Within r2SCAN+rVV10, LaSb₉As in P4/nmm is found to have a volume of 28.6 Å³ per atom.
Ti5V2O13 in P-1 was studied in r2SCANh, where its formation energy equals -3.22 eV per atom.
AlAsS in P2₁3 was studied in HSE06, where its theoretical band gap equals 1.97 eV.
CoScSi in Pnma was studied in r2SCAN, where its density equals 5.03 g/cm³, its energy above competing phases equals -58 meV/atom, its cohesive energy equals 5.25 eV/atom and its states at Fermi level equals 0.32 per eV per atom.
SrB₂O₄ in Pbcn was studied in HSE06, on the structure from r2SCAN, of the electrons alone, at long wavelengths, where its refractive index in HSE06 equals 1.605 and its birefringence in HSE06 equals 0.137. Measurements on it find a refractive index of 1.66 (powder, at 589 nm, greatest principal value, grain immersion).
Within r2SCAN, DyNi4Cd in F-43m (remark: 4f moments left out; the magnetic order is undecided) is found to have a net magnetic moment of 0.10 μB per atom.
Within r2SCAN+rVV10, LaSr₇Si₁₆ in P6/mmm is found to have a least plasma energy over polarisations of 2.42 eV, a ratio of the second-greatest to the greatest of the three principal plasma energies of 1, a share of sunlight that a flat surface absorbs of 36 %, a transmittance of daylight through a film 10 nm thick of 63 %, a plasmonic quality −ε1/ε2 at 633 nm of 1.87 and a reflectance at 633 nm of 67 %.
RhFeNa₂O₄ in P2/m (gap: HSE06, wavelength: 193, thickness: 500) was studied in an independent-particle absorption spectrum (r2SCAN+U, shifted to HSE06's gap), where its theoretical height of the onset of absorption above the band gap equals 0.02 eV, its refractive index at 193 nm equals 2.74 and its birefringence at 193 nm equals 0.263.
LiGaTi2O6 in C2/m was studied in PBEsol, where its net magnetic moment equals 0.00 μB per atom.
Within Meep, on r2SCAN, MoNbGeSi₃ in P4mm is found to have a wire-grid extinction ratio at 365 nm of 55.0 dB and a wire-grid transmittance at 365 nm of 57 %.
Within r2SCAN, Al₅As₂ in P-4m2 is found to have a volume of 19.9 Å³ per atom.
BaMgSn in P4/nmm was studied in r2SCAN, where its net magnetic moment equals 0.00 μB per atom.
RuSbAs in P2₁/c (temperature: 300) was studied in Boltzmann equation in r2SCAN+rVV10, where its mean lattice thermal conductivity at 300 K by the Boltzmann equation in r2SCAN equals 20.45 W/(m K), its lattice thermal conductivity in its worst direction at 300 K by the Boltzmann equation in r2SCAN equals 16.57 W/(m K), its ratio of the best direction's lattice thermal conductivity to the worst's at 300 K by the Boltzmann equation in r2SCAN equals 1.38, its mean width of the phonons, as a share of their frequency, at 300 K by the Boltzmann equation in r2SCAN equals 0.30 % and its share of the lattice thermal conductivity that is tunnelling between modes at 300 K by the Boltzmann equation in r2SCAN equals 1.00 %.
ScSbO4 in Cmmm (wavelength: 589) was studied in HSE06 with independent particles, where its absorption coefficient at 589 nm on HSE06's bands equals 0 per μm, its electronic permittivity by independent particles on HSE06's bands equals 3.66 and its Abbe number on HSE06's bands equals 40.0.
orthorhombic SiAs₂ (spin polarisation off) was studied in r2SCAN+rVV10, where its formation energy equals -0.10 eV per atom. In experiments on SiAs2 (Pbam), the formation enthalpy is -11.1 kJ/mol (298 K, direct synthesis drop calorimetry).
The (211) face of GaAgGeSiP₄ in I-4 was studied in r2SCAN+rVV10 (remark: may be polar), where its surface energy equals 1.05 J/m².
Within r2SCAN, CdIn2TiO6 in R3 is found to have a shear modulus of 67 GPa and a Young's modulus of 178 GPa.
The (211) face of cubic perovskite BaSiO₃ in Pm-3m was studied in r2SCAN (remark: perhaps lowered by a distortion), where its surface energy equals 0.48 J/m².
Within Boltzmann equation in PET-MAD, on a structure that the potential relaxed and DFT didn't, CaV2O6 in Pbcn (temperature: 300) is found to have a share of the lattice thermal conductivity that is tunnelling between modes at 300 K by the Boltzmann equation in a learned potential of 34.81 %, a share of the heat-carrying phonons' scattering that is by four-phonon collisions at 300 K by the Boltzmann equation in a learned potential of 28.6 %, a free path beyond which half of the heat is carried at 300 K by the Boltzmann equation in a learned potential of 2.4 nm, a lattice thermal conductivity along a at 300 K by the Boltzmann equation in a learned potential of 0.84 W/(m K), a lattice thermal conductivity along b at 300 K by the Boltzmann equation in a learned potential of 0.93 W/(m K) and a lattice thermal conductivity along c at 300 K by the Boltzmann equation in a learned potential of 2.78 W/(m K).
Within linear response in r2SCAN, B2 ScRu in Pm-3m is found to have an electron-phonon coupling λ of 0.36.
V₂CaO₄ in C222₁ was studied in r2SCAN+U, where its net magnetic moment equals 0.00 μB per atom.
Within r2SCAN+rVV10, Rb2CuTaTe4 in Fddd is found to have an energy above competing phases of 7 meV/atom.
CoMnW₂B₂ in Pmn2₁ was studied in r2SCAN, where its shear modulus equals 194 GPa and its Young's modulus equals 482 GPa.
Within r2SCAN+rVV10, Nb₂Ti in P-3m1 is found to have a density of 7.34 g/cm³, an energy above competing phases of 32 meV/atom, a cohesive energy of 6.12 eV/atom and a states at Fermi level of 1.33 per eV per atom.
Sc₂Cu₃RbTe₅ in Cmcm was studied in HSE06, where its theoretical least direct gap equals 1.08 eV.
AlAu₃ in Pm-3m was studied in r2SCAN, where its formation energy equals -0.17 eV per atom.
CaCu2O2 in I41/amd was studied in r2SCAN+U, where its bulk modulus equals 93 GPa.
Within Boltzmann equation in PET-MAD, on a structure that the potential relaxed and DFT didn't, Re₂WHfN₆ in Amm2 (temperature: 300) is found to have a mean lattice thermal conductivity at 300 K by the Boltzmann equation in a learned potential of 33.40 W/(m K), a lattice thermal conductivity in its best direction at 300 K by the Boltzmann equation in a learned potential of 39.62 W/(m K), a lattice thermal conductivity in its worst direction at 300 K by the Boltzmann equation in a learned potential of 21.29 W/(m K), a ratio of the best direction's lattice thermal conductivity to the worst's at 300 K by the Boltzmann equation in a learned potential of 1.86, a mean lattice thermal conductivity with one isotope of each element at 300 K by the Boltzmann equation in a learned potential of 34.58 W/(m K) and a mean width of the phonons, as a share of their frequency, at 300 K by the Boltzmann equation in a learned potential of 0.38 %.
Within r2SCAN, Ta₂PbO₆ in P4/mmm is found to have a volume of 13.8 Å³ per atom.
Ca₂BaTe₃ in P-3m1 was studied in r2SCAN, where its theoretical band gap equals 1.82 eV.
Nb₄Ca₂SrNaO₁₂ in Pm was studied in r2SCAN, where its contrast of the reflectance between polarisations at 633 nm equals 34 points, its mean ε2 of the transitions between bands from 800 to 2500 nm equals 1.3, its mean absorption of a small sphere in water from 700 to 1350 nm equals 44.1 μm² per μm³ and its mean absorption of a small sphere in water from 400 to 700 nm equals 4.9 μm² per μm³.
Within r2SCAN+rVV10, NiGeS in Pmn2₁ is found to have a theoretical band gap of 0.00 eV.